Computed values

AgAu3O2 (R-3m, rhombohedral), biaxial ε∥ = -1.5%, (0001) plane / HSE06@PBE / calculated energy gap: 1.6 eV
CSi7 (Amm2, orthorhombic), +2.4% (100) biaxial strain, out-of-plane dimension fixed / DFT-r2SCAN (remark: doubtful) / strain energy per atom: 16.84 meV/atom
Pd5Cu2 (C2/m, monoclinic) / MEAM (force field) / mean atomic volume: 14 Å^3/atom
ordered Sn0.75Ge0.25Se, nanosheet / r2SCAN+rVV10 (remark: doubtful) / ionisation energy: 4.8 eV
CaOsO3 (I4/mcm, tetragonal), +1.5% axial strain in the [110] direction / DFT-PBE / density of states within about 0.2 eV of the Fermi energy: 0.538 states/eV per atom / strain energy per atom: 1.302 meV/atom / applied uniaxial stress (σ > 0 for tension): 2.659 GPa
Mn3AlSi (Pm-3m, cubic), external pressure of 10 GPa / DFT (LDA) (remark: doubtful) / mean atomic volume: 13 Å^3/atom
lonsdaleite germanium, +1% axial strain in the [11-20] direction / GFN1-xTB (tight binding) / strain energy per atom: 0.635 meV/atom / applied uniaxial stress (σ > 0 for tension): 0.854 GPa
ZrSi3O8 (C2, monoclinic), +4.5% [010]/[100] shear strain / HSE06@PBE / calculated min. direct gap: 6.940 eV
Ba3Pb2O7 (Fmmm, orthorhombic), with the lattice vectors of Ba3Ti2O7 / DFT-PBEsol / reciprocal of the direction-averaged inverse hole effective mass: 0.543 m_0
NbWMo2S5Se3, sheet / DFT-PBE / a-axis length: 3.286 Å / b-axis length: 11.37 Å / mean NN distance: 2.451 Å / distance between the outermost atomic planes: 3.474 Å / shortest Mo–X distance (X in the first shell): 2.416 Å / maximum first-shell bond length around molybdenum: 2.563 Å
BiSbSTe2, sheet / DFT (LDA) / average in-plane Young's modulus Y2D: 58.25 N/m
silica (SiO2) (I4/mmm, tetragonal) / DFT-r2SCAN / mean atomic volume: 17 Å^3/atom [observed: SiO2 (P3221): volume 12.56 Å³/atom (diffraction)]